DFT results

Within revTPSS, Al2In3BN6 (space group Cm) is found to have a volume of 12.2 Å³ per atom. Measurements on Cu (Fm-3m) find a volume of 11.81 Å³/atom (diffraction). Within AM05, Cu (space group Fm-3m) is found to have a volume of 11.2 Å³ per atom. Within SevenNet-0+D3(BJ) (machine-learned potential), NaPF4 (space group Cmcm) is found to have a volume of 15.3 Å³ per atom. Within GGA-PBEsol, NiPtW2 (space group Pmmm) is found to have a volume of 14.1 Å³ per atom.